DFT results

PBE+D3(BJ) run on rhombohedral antimony selenide, isolated sheet, 2-layer slab finished: IP = 5.15 eV [observed: Sb2Se3 (orthorhombic, Pbnm setting, Pnma): ionisation energy 5.13 eV ((100) face, XPS valence band edge and secondary electron cut-off)]
HSE06@PBE run on (010)-oriented orthorhombic strontium chloride surface (space group Pnnm), thickness t = 10.0 Å finished: IP = 8.54 eV
PBEsol run on (010)-oriented orthorhombic GeSiO₄ surface (space group Cmmm), thickness t = 9.2 Å finished: IP = 7.56 eV
WC run on Hf₃SnS₆Se₂, isolated sheet finished: IP = 6.18 eV
LAK run on (001)-oriented B1 strontium oxide surface, thickness t = 13.0 Å finished: IP = 3.86 eV
rSCAN run on (110)-oriented rock-salt lithium hydride surface, thickness t = 12.6 Å finished: IP = 4.54 eV
r²SCAN+D4 run on (010)-oriented monoclinic GaAlAsP surface (space group Cm), thickness t = 17.7 Å finished: IP = 5.55 eV
LDA run on ilmenite-type LiAsO3 (space group R-3), (11-20) surface, 7.2 Å film finished: IP = 7.87 eV
HSE06@PBE run on (112̄0)-oriented trigonal MgCd₂Te₃ surface (space group P3m1), thickness t = 4.7 Å finished: IP = 6.04 eV
PBEsol run on (112̄0)-oriented rhombohedral ScZnInO₄ surface (space group R3m), thickness t = 5.1 Å finished: IP = 5.41 eV
HSEsol run on WTeO6 (space group R-3), (10-10) surface, 4.4 Å film finished: IP = 10.06 eV
LDA run on tetragonal zinc iodide (space group P4₂/nmc), isolated sheet, 2-layer slab finished: IP = 5.97 eV
r²SCAN run on (001)-oriented monoclinic Al₄GeO₈ surface (space group C2/m), thickness t = 22.7 Å finished: IP = 6.87 eV
LDA run on (100)-oriented tetragonal silica surface (space group I4₁/amd), thickness t = 3.5 Å finished: IP = 8.36 eV [observed: SiO2 (amorphous): ionisation energy 9.4 eV]
WC run on zirconia, (100)-oriented slab, around 9 Å in thickness finished: IP = 5.09 eV
r²SCAN+rVV10 run on rhombohedral Bi2Se3 (space group R-3m), sheet, 3 layers finished: IP = 5.68 eV
AM05 run on (112̄0)-oriented trigonal InGa₂SbAs₂ surface (space group P3m1), thickness t = 4.3 Å finished: IP = 5.01 eV
PBE+D3(BJ) run on rhombohedral BiSbSe₃ (space group R3m), isolated sheet, 2-layer slab (remark: doubtful) finished: IP = 5.40 eV
PBEsol run on (112̄0)-oriented trigonal Zn₃STe₂ surface (space group P3m1), thickness t = 6.2 Å finished: IP = 5.45 eV
HSE03 run on (112̄0)-oriented trigonal Pb₂SnS₂Te surface (space group P3m1), thickness t = 4.3 Å finished: IP = 4.94 eV
PBE run on (110)-oriented tetragonal SrCaPBr surface (space group P4/mmm), thickness t = 6.1 Å finished: IP = 3.15 eV
PBE run on NbFeSb (space group F-43m), (110) surface, 4.2 Å film (remark: doubtful) finished: IP = 4.16 eV
PBE run on HfSnS4 (space group Imma), (110) surface, 7.7 Å film finished: IP = 6.19 eV
HSE06@PBE run on β-gallium(II) sulfide, isolated sheet, thickness 1 layer finished: IP = 6.82 eV [observed: GaS (P63/mmc): ionisation energy 6.5 eV]